Simulation summary

tetragonal strontium titanate (space group No. 140) by DFT-PBEsol => V/N 11.8 A^3/atom; vs experimental value: volume 11.84 Å³/atom (diffraction)
AlGaNa2O4 (space group No. 82) by WC => V/N 12.7 A^3/atom
HgPd3O6 (space group No. 65) by DFT-r2SCAN => V/N 11.7 A^3/atom
ZnMgO2 (space group No. 59), biaxial ε∥ = +1%, (100) plane by rigid-ion Morse (force field) => V/N 9.4 A^3/atom
GeSiO4 (space group No. 65), external pressure of 6 GPa by DFT-r2SCAN => V/N 8.4 A^3/atom
SnAu4Mg (space group No. 216) by OFR2 => V/N 19.5 A^3/atom
ε-InAu3 by TM => V/N 17.9 A^3/atom; vs experimental value: volume 17.98 Å³/atom (diffraction)
beta-Mg3As2 (space group P-3m1) by BEEF-vdW => V/N 21.8 A^3/atom; vs experimental value: Mg3As2 (Pn-3m): volume 22.70 Å³/atom (diffraction)
PdCaGeSi2 (space group No. 107) by DFT-r2SCAN => V/N 18.4 A^3/atom
AlScN2 (space group No. 160) by TPSS => V/N 12.6 A^3/atom
KBrF2 (space group No. 194) by DFT-r2SCAN => V/N 23.9 A^3/atom
LiScBaSSe2 (space group No. 63), biaxial ε∥ = -1%, (100) plane by r2SCAN+D3(BJ)-ATM => V/N 22.8 A^3/atom